First-principles data

When Tl2Ba2CuO6 (I4/mmm) (-1% uniaxial strain along [001]) is calculated with DFT (PBEsol), the volume per atom is 15.6 Å³ per atom. In experiments on unstrained Tl2Ba2CuO6 (Cmce), the volume is 15.87 Å³/atom (diffraction).
We ran SevenNet-0 (machine-learned potential) on tetragonal LaO8Si2Ta (I-4m2) and found that its elastic constant C44 is 43.85 GPa, its Poisson's ratio (Hill) is 0.351, its longitudinal acoustic velocity (polycrystalline average) is 6.738 km s⁻¹, its polycrystalline transverse sound velocity is 3.230 km s⁻¹ and its elastic Debye temperature θD is 471.7 K.
We ran DFT (PBEsol) on LuAlHfO5 (Amm2) (at 4 GPa) and found that its volume per atom is 12.6 Å³ per atom.
We ran DFT (PBE) on tetragonal O2Zr (pressure: 5 GPa) (remark: without LO-TO splitting) and found that its maximum zone-center phonon frequency (no LO-TO splitting) is 642 cm-1. In experiments on O2Zr (tetragonal, P42/nmc) at ambient pressure, the highest zone-centre phonon is 648 cm⁻¹ (powder, Raman spectroscopy).
We ran HSE06@PBE on an atomically thin sheet of Mo2S3Se (+2.4% uniaxial strain along the shortest lattice vector, other dimensions fixed) (remark: doubtful) and found that its electron affinity (EA) is 3.57 eV.
When hexagonal MoSeTe (P-6m2) (biaxially strained by +2% in the (0001) plane) is calculated with HSE06@PBE, the computed smallest direct gap is 0.933 eV.
We ran DFT (PBEsol) on rhombohedral As2Ga8P5Sb (R3m) and found that its enthalpy of formation is -0.31 eV per atom.
We ran PBE+U on trigonal Cd2MgSe6Zn3 (P31m) (ε_[1-100] = +1.2%, uniaxial) (remark: doubtful: it includes the strain energy of another functional's geometry) and found that its E(ε) − E(0) is -1.899 meV per atom.
When Cd2FeNiO5 (Ima2) is calculated with PBE+U, the maximum atom-resolved spin moment is 4.220 μB.
We ran r2SCAN meta-GGA on Ge2ZrNbO6 (P4/mmm) and found that its density of states N(E) averaged over approximately EF ± 0.2 eV is 0.358 states/eV per atom.
We ran DFT (PBEsol) on W2GeSiO8 (P3m1) and found that its volume per atom is 22.0 Å³ per atom.
We ran MACE-MPA-0 (machine-learned potential) on tetragonal C2VZr (P4/mmm) and found that its enthalpy of formation is -0.47 eV per atom.